Calculated properties

Calculations on Au2Ir3Te9 (#63) with DFT (r2SCAN) yield a density of 9.81 g/cm³, an energy above competing phases of 150 meV/atom, a cohesive energy of 3.60 eV/atom and a states at Fermi level of 0.37 per eV per atom. Calculations on RbNaIn2O4 (#166) with DFT (r2SCAN) yield a density of 6.00 g/cm³, an energy above competing phases of 6 meV/atom and a cohesive energy of 4.05 eV/atom. Calculations on Zr2InC (#166) with DFT (r2SCAN) yield a density of 6.99 g/cm³, an energy above competing phases of 21 meV/atom, a cohesive energy of 6.15 eV/atom and a states at Fermi level of 0.27 per eV per atom. As measured, Zr2InC (P63/mmc) has a density of 7.1 g/cm³ (theoretical density from lattice parameters). Calculations on MgAlSi2Te6 (#149) with DFT (r2SCAN) yield a density of 4.67 g/cm³, an energy above competing phases of 67 meV/atom, a cohesive energy of 3.18 eV/atom and a states at Fermi level of 0.73 per eV per atom. With r²SCAN+rVV10, we obtain for Cs2Ca6Au2SnSb3 (#99) a density of 5.03 g/cm³, a cohesive energy of 3.38 eV/atom and a states at Fermi level of 0.09 per eV per atom. Calculations on NaNbTe2 (P63/mmc) with r²SCAN+rVV10 yield a density of 6.14 g/cm³, an energy above competing phases of 22 meV/atom and a cohesive energy of 3.98 eV/atom. Calculations on Li4Hg16Zn13Mn2Se32 (#35) with r²SCAN+rVV10 yield a density of 6.64 g/cm³, an energy above competing phases of 77 meV/atom, a cohesive energy of 2.54 eV/atom and a states at Fermi level of 0.11 per eV per atom. With DFT (r2SCAN), we obtain for Pr2O3 (#206) a density of 6.13 g/cm³ and an energy above competing phases of -440 meV/atom. Experiment gives it a density of 6.34 g/cm³ (bixbyite). Calculations on Ba2TaNbC2N2 (#51) with DFT (r2SCAN) yield a density of 7.12 g/cm³, an energy above competing phases of 46 meV/atom, a cohesive energy of 6.27 eV/atom and a states at Fermi level of 0.08 per eV per atom. With r²SCAN+rVV10, we obtain for Ga4AsP3 (P-43m) a density of 4.49 g/cm³, an energy above competing phases of 6 meV/atom and a cohesive energy of 3.72 eV/atom. With DFT (PBEsol), we obtain for Ti3BO (Pmn21) a density of 4.97 g/cm³, an energy above competing phases of 34 meV/atom and a states at Fermi level of 0.36 per eV per atom. With DFT (r2SCAN), we obtain for Sc2O3 (#167) a density of 3.92 g/cm³, an energy above competing phases of 37 meV/atom and a cohesive energy of 7.14 eV/atom. In the lab, Sc2O3 (Ia-3) shows a cohesive energy of 7.03 eV per atom (with the zero-point motion left in, extrapolated to 0 K, from enthalpies of formation and atomisation). In the lab, Sc2O3 (cubic, Ia-3) shows a density of 3.85 g/cm³. With DFT (r2SCAN), we obtain for Li2YGe2 (#139) a density of 4.42 g/cm³, an energy above competing phases of -4 meV/atom, a cohesive energy of 3.66 eV/atom and a states at Fermi level of 0.21 per eV per atom. Calculations on Na14Tl (#136) with DFT (r2SCAN) yield a density of 1.64 g/cm³, an energy above competing phases of 10 meV/atom, a cohesive energy of 1.16 eV/atom and a states at Fermi level of 0.45 per eV per atom. Calculations on WB (Pnma) with DFT (r2SCAN) yield a density of 15.57 g/cm³, a cohesive energy of 7.42 eV/atom and a states at Fermi level of 0.412 per eV per atom. In experiments on WB (I41/amd), the density is 15.6 g/cm³ (ceramic, spark-plasma-sintered). In experiments on WB (tetragonal, I41/amd), the cohesive energy is 7.73 eV per atom (atomization energy from thermochemical data at 298 K). With DFT (r2SCAN), we obtain for Ru3BeO (P3m1) (no spin) a density of 9.96 g/cm³, a cohesive energy of 6.23 eV/atom and a states at Fermi level of 0.501 per eV per atom. With HSEsol, we obtain for Pb15GdPS15 (I4mm) a density of 7.64 g/cm³ and an energy above competing phases of 14 meV/atom. Calculations on Zr2Ti2C3As (P63/mmc) with DFT (r2SCAN) yield a density of 6.10 g/cm³, an energy above competing phases of 51 meV/atom, a cohesive energy of 6.83 eV/atom and a states at Fermi level of 0.26 per eV per atom. With DFT (r2SCAN), we obtain for Pb3Ge2Se6 (#167) a density of 6.50 g/cm³, an energy above competing phases of 22 meV/atom and a cohesive energy of 3.34 eV/atom. With DFT (PBEsol), we obtain for Ti4Al2Bi (#129) a density of 6.21 g/cm³, an energy above competing phases of 33 meV/atom and a states at Fermi level of 1.03 per eV per atom. Calculations on LaFe4Co5Si4 (#140) with DFT (r2SCAN) yield a density of 7.23 g/cm³, an energy above competing phases of 120 meV/atom, a cohesive energy of 4.98 eV/atom and a states at Fermi level of 0.64 per eV per atom. Calculations on TiTa2W3Re4 (R-3m) with DFT (r2SCAN) yield a density of 18.00 g/cm³, an energy above competing phases of 42 meV/atom, a cohesive energy of 7.79 eV/atom and a states at Fermi level of 0.35 per eV per atom. With DFT (r2SCAN), we obtain for CrSi63 (#215) a density of 2.34 g/cm³, an energy above competing phases of 50 meV/atom and a cohesive energy of 4.61 eV/atom. Calculations on LaMgGe (#129) with DFT (r2SCAN) yield a density of 5.26 g/cm³, a cohesive energy of 3.89 eV/atom and a states at Fermi level of 0.297 per eV per atom.